Computed values

ordered Mg₀.₇₅Cd₀.₂₅O (Pmn2₁, orthorhombic); hybrid DFT (HSE06); computed least direct gap 3.86 eV; density 4.04 g/cm³; energy above competing phases 76 meV/atom
Ni₃(PO₄)(P₂O₇) (P2₁/c, monoclinic); DFT (r2SCAN); volume 11 Å³/atom
disilver sulfide (Ag₂S) (Cmcm, orthorhombic); hybrid DFT (HSE06); magnetic moment 0.0 μB/atom
HgSH (P21/c); r2SCAN+rVV10; volume 20 Å³/atom
Ga4Se3S (P63mc); r2SCAN+rVV10; density 4.78 g/cm³; energy above competing phases 8 meV/atom; cohesive energy 3.61 eV/atom
chalcopyrite cadmium silicon diarsenide (I-42d, tetragonal), temperature: 300, mass of: Cd, mass: 24.3; Boltzmann equation in r2SCAN+rVV10, with Cd's mass set to 24.3; mean lattice thermal conductivity at 300 K by the Boltzmann equation in r2SCAN, with one element's mass changed 15.45 W/(m K); lattice thermal conductivity in its best direction at 300 K by the Boltzmann equation in r2SCAN, with one element's mass changed 16.29 W/(m K); lattice thermal conductivity in its worst direction at 300 K by the Boltzmann equation in r2SCAN, with one element's mass changed 13.77 W/(m K); ratio of the best direction's lattice thermal conductivity to the worst's at 300 K by the Boltzmann equation in r2SCAN, with one element's mass changed 1.18; mean lattice thermal conductivity with one isotope of each element at 300 K by the Boltzmann equation in r2SCAN, with one element's mass changed 15.54 W/(m K); mean width of the phonons, as a share of their frequency, at 300 K by the Boltzmann equation in r2SCAN, with one element's mass changed 0.67 %
Sc₂NH (P3m1, trigonal); r2SCAN+rVV10; density 3.61 g/cm³; energy above competing phases 59 meV/atom; cohesive energy 5.26 eV/atom; states at Fermi level 0.42 per eV per atom
Cd₂ZnS₃ (010) surface (Imm2, orthorhombic); DFT (r2SCAN); surface energy 0.5 J/m2
Ba₃IrO₇ (P4/mbm, tetragonal); DFT (r2SCAN) (remark: the magnetic order is undecided); largest atomic moment 0.44 μB; magnetisation 0.07 T; size of the spin polarisation at Fermi level 100 %; lead of parallel spins over the best other order 3 meV per magnetic atom
CaAl₂Si₆O₁₆ (P1, triclinic); r2SCAN, of the electrons alone, at long wavelengths; birefringence 0.021; refractive index 1.520
Zn₂GeSe₄ (103) surface (I-4, tetragonal); r2SCAN+rVV10; surface energy 0.7 J/m2
CaBe2P2 (P-3m1); hybrid DFT (HSE06); lattice thermal conductivity in its best direction at 300 K by the Boltzmann equation in HSE06 27.84 W/(m K)
potassium nickel phosphate (KNiPO₄) (Pna2₁, orthorhombic); DFT (r2SCAN); distance of the first peak above the first inflection 5.3 eV
NbCuSi (Pnma), (013) surface; DFT (r2SCAN); surface energy 2.2 J/m2
K₂SnAs₂S₆ (P-3, trigonal); DFT (r2SCAN); electronic permittivity by r2SCAN 5.63
CsErCdTe3 (Cmcm), (010) surface; DFT (r2SCAN) (remark: may be polar); surface energy 0.6 J/m2
Co5Ni7 (Cmmm); DFT (r2SCAN); formation energy 0.0 eV/atom
InSCl (Pmmn, orthorhombic); hybrid DFT (HSE06); computed least direct gap 2.62 eV; computed band gap with spin-orbit coupling 2.62 eV
Dy₆Fe₂In (Immm, orthorhombic); DFT (r2SCAN); bulk modulus 54 GPa
AgCd₂GaTe₄ (I-42m, tetragonal); r2SCAN+rVV10; volume 32 Å³/atom
Ti₂VW (Fm-3m, cubic); DFT (r2SCAN); formation energy 0.0 eV/atom
perovskite YRuO₃; DFT (r2SCAN); computed band gap 0.3 eV [measured: band gap 0.07 eV (temperature dependence of resistivity)]
HfTiN (Pmn21), double counting: following, bands: r2scan, kelvin: 600, wavelength: 633; r2SCAN+DMFT at 600 K with no U on the anions; paramagnet's gap in DMFT's optics 0.0 eV; reflectance at 633 nm by DMFT 49 %; absorption coefficient at 633 nm by DMFT 52.6 per μm; weight of the conductivity under 0.5 eV by DMFT, as a share of the bands' 96 %; solar absorptance of a metal's flat surface by DMFT 48 %; daylight transmittance of a 10 nm film by DMFT 26.7 %
In₃Te₂ (R-3m, rhombohedral); Ziman's formula (on r2SCAN's electron-phonon coupling, with PBEsol's spin-orbit correction); rise of the phonon-limited resistivity with temperature at 300 K in r2SCAN, with any correction for spin-orbit coupling 0.341 % per K